At the DFT-PBE level, a sheet of HfMo2Se5Te shows a DOS within ~0.2 eV of EF of 0.245 states/eV per atom.
At the PET-MAD-S 1.6 (machine-learned potential) level, Si3C2Ge (Cm) shows a wavenumber of the lowest-lying optical phonon at the Brillouin zone centre (negative if imaginary) of 116.8 cm⁻¹.
At the DFT-PBEsol level, GeSiO4 (Cmmm) (uniaxial strain ε = +0.75% along [100]) shows a maximum distance from Si to its first-shell neighbors of 1.815 Å and a mean transverse strain ε_trans of -0.092 %.
At the LDA (VWN) level, LaPd2Ga3 (P6/mmm) ((10-10) in-plane biaxial strain of +2.4%) shows a DOS within ~0.2 eV of EF of 0.411 states/eV per atom.
At the PBE+U level, CdFeSi2O6 (C2/c) shows an a-axis lattice constant of 10.05 Å, a b of 9.290 Å, a lattice constant c of 5.429 Å and a β angle of the conventional unit cell of 108.7 degrees.
At the DFT-PBEsol level, Sn2SiGe3 (P3m1) shows an atomic volume of 26.0 Å³ per atom.
At the DFT-PBEsol level, Sr3AlNbO7 (I4mm) (under biaxial strain of +1% in the (001) plane, other dimensions fixed) shows a nearest-neighbor distance averaged over all atoms of 2.081 Å, a smallest first-neighbour distance of niobium of 1.900 Å and a maximum distance from Nb to its first-shell neighbors of 2.028 Å.
At the DFT-PBEsol level, WMoAl10 (P312) shows a DOS within ~0.4 eV of EF of 0.190 states/eV per atom.
At the vdW-DF-C09 level, Ir2AgCuAl12 (P3m1) shows a computed bandgap of 0.00 eV.
At the PBE0@PBE level, W2S3Se (P3m1) (+2.4% biaxial strain in the (0001) plane, other dimensions held) shows a computed bandgap of 1.69 eV.
According to DFT-PBEsol, InAlO3 (Pm-3m) has a Voigt-Reuss-Hill Poisson ratio ν_VRH of 0.301, a polycrystalline longitudinal sound velocity of 7.048 km s⁻¹, a vt (polycrystal) of 3.759 km s⁻¹ and a θD from elastic constants of 581.4 K.
At the PET-OMat-S (machine-learned potential) level, In3GaAlSb5 (P1) (P1 ordered phase, 47% dissimilar pairs) shows a formation energy of -0.12 eV/atom.
According to DFT-PBE, Cd2MgSeTe2 (P3m1) has a θD from elastic constants of 175.2 K.
According to DFT-PBEsol, Na3SbS3 (R3c) has a reciprocal of the direction-averaged inverse hole effective mass of 1.605 m_0.
According to DFT (LDA), a 2D form of arsenic triselenide (As2Se3) (uniaxially strained by +2.4% along a shortest lattice vector) has an a-axis lattice constant of 3.777 Å, a b of 9.142 Å, a nearest-neighbor distance averaged over all atoms of 2.507 Å, a separation of the outermost nuclei along the surface normal of 5.617 Å, a smallest first-neighbour distance of selenium of 2.421 Å and a maximum distance from Se to its first-shell neighbors of 2.973 Å.
According to DFT-PBE, BaPbZr2O6 (I-42m) has a formation energy of -2.87 eV/atom.
At the vdW-DF2 level, HfTi4C2N3 (R3m) ((0001) in-plane biaxial strain of -1%) shows a computed bandgap of 0.00 eV.
At the MACE-MPA-0 (machine-learned potential) level, HgBe3S3Se (P3m1) shows a bulk modulus B0 of 74 GPa.
At the GLLB-SC level, Ga2AlN3 (P3m1) ((0001) in-plane biaxial strain of +3%) shows a computed direct gap Eg,dir of 3.245 eV. In the lab, Ga2AlN3 (alloy, P63mc) shows a band gap of 4.09 eV (film, photoluminescence peak).
According to SevenNet-l3i5+D3(BJ) (machine-learned potential), GaAlN2 (Cm) has an atomic volume of 10.9 Å³ per atom.
According to DFT-PBEsol, Ga3AlSb2As2 (Cm) has a mean Sb-site bond distance (CN = 4) of 2.606 Å.
According to PET-OMAD-S+D3(BJ) (machine-learned potential), Cd3ZnTe2Se2 (Amm2) (uniaxial strain ε = -1.2% along [001]) has an atomic volume of 28.5 Å³ per atom.
According to DFT-PBE, Ni2TlSe2 (I4/mmm) has an a-axis lattice constant of 3.910 Å, a lattice constant c of 13.50 Å, a theoretical density of 7.723 g/cc and a nearest-neighbor distance averaged over all atoms of 2.585 Å. Experimentally, it has a = 3.87, c = 13.43 Å (ThCr2Si2-type tetragonal, 300 K, powder XRD).
According to PET-OMat-S (machine-learned potential), Ti2Pt2AlP (R3m) has an elastic tensor component C44 of 43.98 GPa.